Calculated properties

Crystal, Symmetry, System, Functional, Remark, Result, measured
MgCN2, No. 166, -, HSE06+BSE, -, Eb (lowest direct exciton) 1.522 eV; refractive index at λ = 589 nm from the Bethe–Salpeter equation 1.926, -
Ba3MgGe2, No. 224, -, DFT-HSE06, -, calculated bandgap 0.00 eV, -
Zr5V, No. 12, -, DFT-HSE06, -, lowest optical phonon frequency at Γ (imaginary shown as negative) -118.1 cm-1, -
SrMo2SiGeC, P4mm, -, vdW-DF-cx, doubtful: it includes the strain energy of another functional's geometry, ΔH_mix relative to SrMo2Si2C (P4/mmm) and SrMo2Ge2C (P4/mmm) -3.226 meV per atom, -
BaPdCuGa, No. 160, -, DFT-r2SCAN, -, unit-cell edge length a 4.389 Å; c-axis length 16.79 Å; density 6.704 g/cm³; mean NN distance 2.703 Å, -
Ca2Rh3Zn, No. 166, -, DFT-PBEsol, -, lowest optical phonon frequency at Γ (imaginary shown as negative) 90.87 cm-1, -
Ca2RhLiN, No. 123, -, DFT-HSE06, -, K0 67 GPa, -
Ba2TeS, P4/mmm, -, DFT-r2SCAN, -, atomic volume 38.9 Å3/atom, -
Ba4MgSe5, No. 166, -, DFT-r2SCAN, -, me* 0.45 m_e, -
KInSe2, No. 164, -, vdW-DF3-opt1, -, K0 41 GPa, -
RbNa2H2F, No. 139, -, rSCAN, -, atomic volume 18.0 Å3/atom, -
Cs2GeCl5Br, No. 107, uniaxial strain ε = +0.8% along [110], vdW-DF2, -, calculated bandgap 0.93 eV, -
KRbMg3GeP4, No. 3, -, DFT-PBEsol, -, "calculated direct gap Eg,dir 1.233 eV", -
KLiCu2Br4, I222, -, DFT-PBEsol, -, ΔHf -1.03 eV per atom, -
LuHfZr2N, No. 123, -, HSEsol+SOC, -, N(E) within ~0.2 eV of EF 0.727 states/eV per atom, -
VSb4, No. 15, -, DFT-PBEsol, -, density 6.940 g/cm³; mean NN distance 2.630 Å; unit-cell edge length a 6.328 Å; unit cell dimension b 12.81 Å; c-axis length 6.738 Å; angle β between the conventional lattice vectors a and c 109.5 deg, -
Cs3La2ScS6, No. 8, -, WC, -, atomic volume 29.4 Å3/atom, -
Al3BP3As, No. 25, "biaxial ε∥ = +0.5%, (001) plane", DFT-PBEsol, -, calculated bandgap 0.56 eV, -
chalcopyrite MgSiAs2, -, -, GW (G0W0 from PBEsol), -, calculated bandgap 1.70 eV, band gap 1.83 eV
CrPb2, No. 139, -, DFT (LDA), not the ground state, total magnetic moment per atom 1.22 μB/atom, -
Li2MgHgF6, No. 146, uniaxial strain ε = +1% along [0001], vdW-DF3-opt1, -, calculated bandgap 2.85 eV, -
Y2Si3Al3, No. 47, in the unit cell of Y2Ga3Al3, LDA (VWN), -, calculated bandgap 0.00 eV, -
In2SnGeTe4, No. 10, -, DFT (LDA), -, ΔHf -0.22 eV per atom, -
RaSrBr4, R-3m, -, PET-MAD-S 1.6+D3(BJ) (machine-learned potential), without LO-TO splitting, highest optical phonon frequency at Γ 116 cm-1, -